First-principles data

When HfICl (C2/m) is calculated with DFT-HSE06, the calculated band gap is 1.3 eV.
When KClO3 (Pnma) is calculated with DFT-r2SCAN, the formation energy is -0.8 eV per atom. As measured, KClO3 (P21/m) has a formation enthalpy of -397.73 kJ/mol (298.15 K).
We ran DFT-r2SCAN on Bi2YbO4Cl (P4/mmm) and found that its volume is 16 Å³ per atom. Experimentally, it has a volume of 16.21 Å³/atom (diffraction).
When BePr2SiB6 (Amm2) is calculated with DFT-PBE (remark: 4f moments left out), the magnetic moment is 0.0 μB per atom.